DFT results

With PET-OMAD-S (machine-learned potential), we obtain for LiF in Fm-3m (remark: without LO-TO splitting) a highest-frequency Γ mode without LO–TO splitting of 288 cm^-1. In the lab, it shows a highest zone-centre phonon of 305.2 cm⁻¹.

With SevenNet-l3i5 (machine-learned potential), we obtain for NaHgF₂ in R-3m (remark: doubtful: it relaxed to a cell whose proportions differ from the given one's by over 8%; without LO-TO splitting) a highest-frequency Γ mode without LO–TO splitting of 327 cm^-1.

With PET-OMAD-S (machine-learned potential), we obtain for CdS in P6₃mc (remark: without LO-TO splitting) a highest-frequency Γ mode without LO–TO splitting of 292 cm^-1. As measured, CdS (F-43m) has a highest zone-centre phonon of 246 cm⁻¹ (film, 4.1 nm, 100 K, in situ resonant Raman).

With PET-OMat-S (machine-learned potential), we obtain for rock-salt LaSe (under biaxial strain of +1.5% in the (001) plane, other dimensions fixed) (remark: without LO-TO splitting) a highest-frequency Γ mode without LO–TO splitting of 175 cm^-1.

Calculations on pyrite-type RuSe₂ (pressure: 4.5 GPa) with DFT-PBEsol (remark: without LO-TO splitting) yield a highest-frequency Γ mode without LO–TO splitting of 297 cm^-1.

With PET-OMAD-S (machine-learned potential), we obtain for SnTe in R3m (remark: without LO-TO splitting) a highest-frequency Γ mode without LO–TO splitting of 31 cm^-1. Experimentally, SnTe (rock salt, Fm-3m) has a zone-centre TO phonon of 3.2 meV, or 25.8 cm⁻¹ (4 K).

With DFT-PBEsol, we obtain for half-Heusler LiMgN (remark: without LO-TO splitting) a highest-frequency Γ mode without LO–TO splitting of 494 cm^-1.

With DFT-PBEsol, we obtain for TiCuAl in I4mm (remark: without LO-TO splitting) a highest-frequency Γ mode without LO–TO splitting of 305 cm^-1.

With DFT-PBEsol, we obtain for calcite-type GaBO₃ (remark: without LO-TO splitting) a highest-frequency Γ mode without LO–TO splitting of 1232 cm^-1.

Calculations on L10 PtZn with PET-OMAD-S (machine-learned potential) (remark: without LO-TO splitting) yield a highest-frequency Γ mode without LO–TO splitting of 201 cm^-1.

With DFT-PBEsol, we obtain for half-Heusler MgPtSb in F-43m (remark: without LO-TO splitting) a highest-frequency Γ mode without LO–TO splitting of 242 cm^-1.

With PET-OMAD-S (machine-learned potential), we obtain for wurtzite BP (pressure: 8 GPa) (remark: without LO-TO splitting) a highest-frequency Γ mode without LO–TO splitting of 824 cm^-1. In the lab, BP (zinc blende, F-43m) at ambient pressure shows a highest zone-centre phonon of 794 cm⁻¹ (300 K, Raman scattering).

With DFT-PBE, we obtain for fluorite CaF₂ (remark: without LO-TO splitting) a highest-frequency Γ mode without LO–TO splitting of 316 cm^-1. In experiments on it, the highest zone-centre phonon is 323 cm⁻¹ (fluorite, single crystal, 300 K, Raman spectroscopy).

With PET-OMAD-S (machine-learned potential), we obtain for AlB2-type ScB₂ (pressure: 15 GPa) (remark: without LO-TO splitting) a highest-frequency Γ mode without LO–TO splitting of 852 cm^-1.

With DFT-PBEsol, we obtain for ordered Sc₀.₂₅Ga₀.₂₅Al₀.₅N in P4mm (remark: without LO-TO splitting) a highest-frequency Γ mode without LO–TO splitting of 741 cm^-1.

Calculations on ordered Ta₀.₅Nb₀.₅Si in Fm-3m with DFT-PBEsol (remark: without LO-TO splitting) yield a highest-frequency Γ mode without LO–TO splitting of 271 cm^-1.

With DFT (r2SCAN), we obtain for TiMoGe₂ in P4mm (remark: without LO-TO splitting) a highest-frequency Γ mode without LO–TO splitting of 351 cm^-1.

Calculations on TiSiC₂ in R3m with DFT-PBE (remark: without LO-TO splitting) yield a highest-frequency Γ mode without LO–TO splitting of 742 cm^-1.

With DFT-PBEsol, we obtain for ordered Mg₀.₅Zn₀.₅Te in P-4m2 (remark: without LO-TO splitting) a highest-frequency Γ mode without LO–TO splitting of 274 cm^-1.

With PET-OMat-S (machine-learned potential), we obtain for ZrTaCN in P3m1 (remark: without LO-TO splitting) a highest-frequency Γ mode without LO–TO splitting of 704 cm^-1.

With DFT-PBEsol, we obtain for alpha-Sn in Fd-3m (remark: without LO-TO splitting) a highest-frequency Γ mode without LO–TO splitting of 181 cm^-1. When Sn (diamond cubic (alpha-Sn), Fd-3m) is measured, the highest zone-centre phonon is 198 cm⁻¹ (film, 300 K, Raman spectroscopy).

Calculations on Ir₂RhAg in P3m1 with DFT-PBEsol (remark: without LO-TO splitting) yield a highest-frequency Γ mode without LO–TO splitting of 225 cm^-1.

With DFT-PBEsol, we obtain for rock-salt TiN (uniaxially strained by +2.4% along [111], zero transverse strain) (remark: without LO-TO splitting) a highest-frequency Γ mode without LO–TO splitting of 512 cm^-1.

Calculations on Co2P in Fm-3m with DFT (r2SCAN) (remark: without LO-TO splitting) yield a highest-frequency Γ mode without LO–TO splitting of 415 cm^-1.